Simulation summary

Within PBEsol, gallium incorporated on the tin sublattice (Ga_Sn) in SnSi2Ge3 (P3m1, trigonal) (substitution level 1/4) is found to have an electronic DOS in a window of about ±0.4 eV centered on the Fermi energy of 0.112 states/eV per atom.
Measurements on SiO2 (amorphous) find an electron affinity of 0.9 eV (300 K, approximate). the α-quartz SiO2(0001) surface (5.5 Å slab) was studied in HSEsol, where its electron affinity equals 4.43 eV.
the YVAl6(100) surface (I4mm, tetragonal) (4.0 Å slab) was studied in LDA, where its electronic DOS in a window of about ±0.2 eV centered on the Fermi energy equals 0.903 states/eV per atom.
As measured, CuInSe2 (I-42d) has a formation enthalpy of -200 kJ/mol. CuInSe2 (R3m, rhombohedral) was studied in PBE, where its E_f equals -0.39 eV per atom.
Within r2SCAN, the NiIrSi2(100) surface (Pmn21, orthorhombic) (6.9 Å slab) is found to have a calculated bandgap energy of 0.00 eV.
In experiments on CsF (Fm-3m), the band gap is 9.8 eV (rock salt, mostly low-temperature values). Within r²SCAN+rVV10, rock-salt CsF (Fm-3m, cubic) is found to have a calculated bandgap energy of 5.98 eV.
the Ge(111) surface (H-terminated 6.6 Å slab) was studied in PBE, where its surface energy γ relative to the bulk crystal and gas-phase H2 equals 0.287 J m⁻².
As measured, GaP (F-43m) has a volume of 20.24 Å³/atom (diffraction). Within PBEsol, GaP (C2/m) (remark: doubtful: it relaxed to a cell whose proportions differ from the given one's by over 8%) is found to have a volume of 20.2 Å3/atom.
In experiments on bulk In2Ge2O7 (C2/m), the band gap is 4.43 eV. the thortveitite-type In2Ge2O7(110) surface (C2/m, monoclinic) (16.0 Å slab) was studied in HSE06@PBE, where its calculated direct gap E_g,dir equals 3.361 eV.
the zinc-blende SnC(110) surface (H-terminated 5.3 Å slab) was studied in PBE+D3(BJ), where its ionisation energy equals 4.70 eV.
A neutral tin vacancy (V_Sn) in AgSnSe2 (R-3m, rhombohedral) (supercell of 28 atoms) was studied in PBEsol, where its electronic DOS in a window of about ±0.4 eV centered on the Fermi energy equals 0.371 states/eV per atom.
Within PW91, a slab cut parallel to the (111) plane of Rh (approximately 11 Å thick) is found to have an electronic DOS in a window of about ±0.2 eV centered on the Fermi energy of 1.524 states/eV per atom.
Within MACE-MPA-0 (machine-learned potential), HfSnGe2O8 (I-4m2, tetragonal) is found to have an E_f of -2.20 eV per atom.
Within r2SCAN, the TiTaGe2Si2(100) surface (C2, monoclinic) (8.5 Å slab) (remark: doubtful: it includes the strain energy of another functional's geometry) is found to have a surface formation energy of 1.75 J m⁻².
MgCd2Zn3O6 (C2, monoclinic) was studied in PBE, where its calculated density equals 5.482 g/cm³, its average nearest-neighbor distance ⟨d_NN⟩ equals 2.032 Å, its unit cell dimension a equals 10.67 Å, its b-axis length equals 4.787 Å, its cell parameter along the c axis equals 6.759 Å and its β angle of the conventional unit cell equals 108.2 °.
Ga6As2PSb3 (P31m, trigonal) was studied in PBEsol+D3(BJ) (remark: doubtful: it includes the strain energy of another functional's geometry), where its alloy formation enthalpy from the P3m1 parent compounds Ga2AsSb and Ga2PSb equals -1.727 meV per atom.